First-principles data

Sr2NiSiO5 (P4/mmm) was studied in r2SCAN, where its shear modulus equals 110 GPa and its Young's modulus equals 273 GPa. the potassium chromium fluoride KCr2F6 (I-4m2) was studied in r2SCAN+U, where its largest atomic moment equals 3.04 μB, its magnetisation equals 0.00 T and its lead of parallel spins over the best other order equals -14.3 meV per magnetic atom. Experimentally, FeSi (P213) has a band gap of 0.06 eV (electrical transport). Within HSE06, the iron silicide FeSi (P21/c) is found to have a computed band gap of 0.00 eV. Within r2SCAN, the strontium indium selenide SrIn2Se4 (I422) is found to have a density of 5.06 g/cm³, an energy above competing phases of 45 meV/atom and a cohesive energy of 3.56 eV/atom. As measured, Fe2V4O13 (phase not stated) has a density of 3.12 g/cm³ (crystalline phase). the iron vanadium oxide Fe2V4O13 (C2/m) was studied in r2SCAN+U, where its density equals 3.78 g/cm³. ordered Hf0.5Ti0.5NCl (P2/m) was studied in r2SCAN+rVV10, where its volume equals 15.9 Å³ per atom. Ba5GeO3 (C2/c) (spin polarization neglected) was studied in r2SCAN, where its volume equals 29.2 Å³ per atom. the cesium manganese palladium chloride Cs2MnPdCl6 (I4/mmm) was studied in r2SCAN+U+rVV10, where its volume equals 26.9 Å³ per atom. Within r2SCAN, the zirconium nickel boride ZrNi4B (P6/mmm) is found to have a density of 8.13 g/cm³, an energy above competing phases of 31 meV/atom, a cohesive energy of 5.52 eV/atom and a states at Fermi level of 0.51 per eV per atom. In experiments on I2O5 (P21/c), the highest zone-centre phonon is 834 cm⁻¹ (Raman spectroscopy). I2O5 (Pc) was studied in r2SCAN+D4, where its lowest optical vibration at Γ equals 44 cm⁻¹ and its highest vibration at Γ, without the longitudinal shift equals 856 cm⁻¹. Cs2Pb2O3 (R-3m) was studied in an optimally tuned hybrid (PBE-based, with a spin-orbit correction), where its computed excess of the least direct gap over the band gap, by the optimally tuned hybrid equals 0.00 eV. perovskite MgCoH3 was studied in PBE, where its density equals 4.00 g/cm³, its energy above competing phases equals 27 meV/atom, its cohesive energy equals 2.85 eV/atom and its states at Fermi level equals 0.20 per eV per atom. the sodium molybdenum oxide NaMoO3 (P-1) was studied in r2SCAN+U, where its energy of formation equals -2.05 eV per atom. the Ti-W-Ni compound Ti2WNi (Fm-3m) was studied in r2SCAN, where its density equals 9.68 g/cm³, its energy above competing phases equals 73 meV/atom, its cohesive energy equals 5.65 eV/atom and its states at Fermi level equals 0.44 per eV per atom. Cs3FeF6 (Fm-3m) was studied in r2SCAN+U, where its energy of formation equals -2.92 eV per atom. Within HSE06, the lithium zinc oxide Li2ZnO2 (Cc) is found to have a computed least direct gap of 4.35 eV.